Calculated properties

GGA-PBE predicts that the hafnium tungsten titanium nitride Hf2WTi2N5 [Imm2, No. 44] has a density of 11.03 g/cm³, a mean distance to the nearest neighbour of 2.174 Å, a lattice constant a of 3.088 Å, a lattice constant b of 4.419 Å, a lattice constant c of 15.59 Å and a mean distance from the W site to its 6 nearest neighbours of 2.202 Å. PBE+D3(BJ) predicts that NbReSe4 [P-6m2] has a density of 8.201 g/cm³, a mean distance to the nearest neighbour of 2.550 Å, a lattice constant a of 3.375 Å, a lattice constant c of 12.21 Å and a mean distance from the Nb site to its 6 nearest neighbours of 2.581 Å. GGA-PBEsol gives rock-salt magnesium telluride a density of 4.897 g/cm³, a mean distance to the nearest neighbour of 2.953 Å, a lattice constant a of 5.906 Å and a mean distance from the Mg site to its 4 nearest neighbours of 2.953 Å. In experiments on MgTe (wurtzite, P63mc), the density is 3.85 g/cm³. GGA-PBE gives the cesium rubidium chloride Cs3RbCl4 [Cmmm, No. 65] (Cmmm ordering, 42% unlike pairs) a density of 3.612 g/cm³, a mean distance to the nearest neighbour of 3.570 Å, a lattice constant a of 8.319 Å, a lattice constant b of 16.63 Å and a lattice constant c of 8.319 Å. GGA-PBEsol gives NBT [R3, No. 146] a density of 6.052 g/cm³, a mean distance to the nearest neighbour of 1.970 Å, a lattice constant a of 5.449 Å, a lattice constant c of 13.56 Å and a shortest distance from Bi to another atom of 2.321 Å. Experiment gives Na0.5Bi0.5TiO3 (alloy, rhombohedral perovskite, R3c) a density of 6.01 g/cm³ (ceramic, X-ray density, powder XRD Rietveld). GGA-PBEsol gives Fe3Au intermetallic [Pm-3m, No. 221] a density of 11.92 g/cm³, a mean distance to the nearest neighbour of 2.618 Å, a lattice constant a of 3.703 Å and a mean distance from the Au site to its 12 nearest neighbours of 2.618 Å. r²SCAN predicts that the cesium lead selenide Cs2PbSe3 [C2/m, No. 12] has a density of 4.650 g/cm³, a mean distance to the nearest neighbour of 2.942 Å, a lattice constant a of 15.09 Å, a lattice constant b of 7.607 Å, a lattice constant c of 10.79 Å and a β of the conventional cell of 125.0 °. GGA-PBEsol gives NiTi2 intermetallic [Fm-3m, No. 225] a density of 5.331 g/cm³, a mean distance to the nearest neighbour of 2.500 Å, a lattice constant a of 5.773 Å and a mean distance from the Ti site to its 4 nearest neighbours of 2.500 Å. GGA-PBEsol gives the cobalt palladium silicide CoPd2Si6 [Immm, No. 71] a density of 5.585 g/cm³, a mean distance to the nearest neighbour of 2.345 Å, a lattice constant a of 3.891 Å, a lattice constant b of 5.727 Å, a lattice constant c of 11.75 Å and a mean distance from the Pd site to its 8 nearest neighbours of 2.475 Å. GGA-PBEsol gives Cu3Co2Ni3 intermetallic [P-4m2, No. 115] a density of 9.324 g/cm³, a mean distance to the nearest neighbour of 2.466 Å, a lattice constant a of 3.511 Å, a lattice constant c of 7.000 Å and a mean distance from the Cu site to its 12 nearest neighbours of 2.484 Å. GGA-PBE predicts that the lead aluminum titanium oxide PbAl2TiO6 [Imm2, No. 44] has a density of 6.330 g/cm³, a mean distance to the nearest neighbour of 1.939 Å, a lattice constant a of 5.508 Å, a lattice constant b of 7.456 Å, a lattice constant c of 5.175 Å and a mean distance from the Ti site to its 5 nearest neighbours of 1.994 Å. GGA-PBEsol gives MnPdPt3Ni3 intermetallic [P4mm, No. 99] a density of 14.79 g/cm³, a mean distance to the nearest neighbour of 2.535 Å, a lattice constant a of 3.785 Å, a lattice constant c of 7.233 Å and a mean distance from the Pd site to its 12 nearest neighbours of 2.692 Å. GGA-PBEsol predicts that Hf2Au2Rb2PN3 [Fmm2, No. 42] has a density of 6.701 g/cm³, a mean distance to the nearest neighbour of 2.211 Å, a lattice constant a of 6.956 Å, a lattice constant b of 8.568 Å, a lattice constant c of 16.55 Å and a mean distance from the Hf site to its 3 nearest neighbours of 2.022 Å. r²SCAN predicts that the strontium palladium silicide SrPd2Si2 [I4/mmm, No. 139] has a density of 6.386 g/cm³, a mean distance to the nearest neighbour of 2.644 Å, a lattice constant a of 4.309 Å, a lattice constant c of 9.991 Å and a mean distance from the Si site to its 5 nearest neighbours of 2.492 Å. In the lab, it shows a = 4.31, c = 9.876 Å (X-ray powder diffraction). GGA-PBE predicts that the iridium nickel silicide IrNi2Si6 [P-3m1, No. 164] has a density of 6.199 g/cm³, a mean distance to the nearest neighbour of 2.370 Å, a lattice constant a of 3.915 Å, a lattice constant c of 9.650 Å and a mean distance from the Ir site to its 8 nearest neighbours of 2.449 Å. GGA-PBEsol predicts that GaB2N2As [P3m1, No. 156] has a density of 5.203 g/cm³, a mean distance to the nearest neighbour of 1.774 Å, a lattice constant a of 3.075 Å, a lattice constant c of 7.570 Å and a mean distance from the As site to its 4 nearest neighbours of 1.987 Å. r²SCAN gives rock-salt SnSb [Fm-3m] (+1% biaxial strain in the (001) plane) a density of 6.774 g/cm³, a mean distance to the nearest neighbour of 3.064 Å, a shortest distance from Sb to its first shell of neighbours of 3.064 Å, a longest distance from Sb to its first shell of neighbours of 3.101 Å and a strain normal to the (001) plane of -0.203 %. When unstrained SnSb (B1, Fm-3m) is measured, the density is 6.94 g/cm³. r²SCAN predicts that Nb3AsP2 [Fdd2, No. 43] has a density of 6.983 g/cm³, a mean distance to the nearest neighbour of 2.553 Å, a lattice constant a of 4.775 Å, a lattice constant b of 14.32 Å and a lattice constant c of 11.56 Å. DFT-LDA predicts that rubidium fluoride [Fm-3m, No. 225] has a density of 4.257 g/cm³, a mean distance to the nearest neighbour of 2.731 Å, a lattice constant a of 5.462 Å and a mean distance from the Rb site to its 6 nearest neighbours of 2.731 Å. Experimentally, RbF (Fm-3m) has a density of 3.8665 g/cm³ (NaCl structure) and a = 5.651 Å (rock-salt). GGA-PBE predicts that barium silicide [P6/mmm, No. 191] has a density of 4.182 g/cm³, a mean distance to the nearest neighbour of 2.777 Å, a lattice constant a of 4.184 Å, a lattice constant c of 5.068 Å and a shortest distance from Ba to another atom of 3.501 Å. Measurements on it find a = 4.39, c = 4.83 Å (diffraction). Measurements on BaSi2 (orthorhombic BaSi2 type, Pnma) find a density of 3.68 g/cm³. r²SCAN predicts that ZrVN2 [R-3m] has a density of 6.811 g/cm³, a mean distance to the nearest neighbour of 2.159 Å, a lattice constant a of 3.120 Å, a lattice constant c of 14.77 Å and a mean distance from the V site to its 6 nearest neighbours of 2.136 Å. r²SCAN gives Li6CuGa intermetallic [P-6m2, No. 187] a density of 2.339 g/cm³. PBE+D3(BJ) gives Ni2Ru3Ge2Si3 [Cmmm, No. 65] a density of 8.675 g/cm³, a mean distance to the nearest neighbour of 2.461 Å, a lattice constant a of 4.142 Å, a lattice constant b of 20.71 Å, a lattice constant c of 2.901 Å and a mean distance from the Ru site to its first shell of neighbours of 2.608 Å. rev-vdW-DF2 gives the platinum palladium telluride PtPdTe4 [P21/c, No. 14] a density of 9.157 g/cm³, a mean distance to the nearest neighbour of 2.732 Å, a lattice constant a of 6.654 Å, a lattice constant b of 6.631 Å, a lattice constant c of 6.674 Å and a β of the conventional cell of 90.87 °. GGA-PBEsol gives the tantalum molybdenum nitride TaMo2N3 [P-3m1, No. 164] a density of 11.33 g/cm³, a mean distance to the nearest neighbour of 2.157 Å, a lattice constant a of 3.096 Å, a lattice constant c of 7.325 Å and a mean distance from the Mo site to its 6 nearest neighbours of 2.173 Å. GGA-PBEsol predicts that NbTaLiCsO6 [R3m, No. 160] has a density of 6.316 g/cm³, a mean distance to the nearest neighbour of 1.997 Å, a lattice constant a of 5.695 Å, a lattice constant c of 14.31 Å and a mean distance from the Cs site to its 12 nearest neighbours of 2.877 Å. GGA-PBE predicts that AlIn2NAs2 [Cm, No. 8] has a density of 5.245 g/cm³, a mean distance to the nearest neighbour of 2.208 Å, a lattice constant a of 13.07 Å, a lattice constant b of 3.997 Å, a lattice constant c of 5.588 Å and a β of the conventional cell of 114.2 °. GGA-PBEsol gives the gallium aluminum antimonide GaAlSb2 [P3m1, No. 156] a density of 4.878 g/cm³, a mean distance to the nearest neighbour of 2.656 Å, a lattice constant a of 4.330 Å, a lattice constant c of 7.134 Å and a mean distance from the Sb site to its 4 nearest neighbours of 2.659 Å. GGA-PBEsol gives the tungsten aluminum sulfide W4AlS8 [F-43m, No. 216] a density of 7.495 g/cm³, a mean distance to the nearest neighbour of 2.320 Å, a lattice constant a of 9.665 Å and a mean distance from the W site to its 9 nearest neighbours of 2.576 Å. GGA-PBEsol predicts that Hf2PtNiSn2 intermetallic [R3m, No. 160] has a density of 11.95 g/cm³, a mean distance to the nearest neighbour of 2.631 Å, a lattice constant a of 4.368 Å and a mean distance from the Hf site to its first shell of neighbours of 2.832 Å. PBE+D3(BJ) predicts that Janus SnSSe [P3m1] has a density of 5.288 g/cm³, a mean distance to the nearest neighbour of 2.643 Å, a lattice constant a of 3.754 Å, a lattice constant c of 5.910 Å and a mean distance from the Sn site to its 6 nearest neighbours of 2.657 Å. PBE+D3(BJ) predicts that AlScSe2Te [R3m, No. 160] has a density of 4.934 g/cm³, a mean distance to the nearest neighbour of 2.659 Å, a lattice constant a of 3.849 Å, a lattice constant c of 28.12 Å and a mean distance from the Al site to its 6 nearest neighbours of 2.722 Å.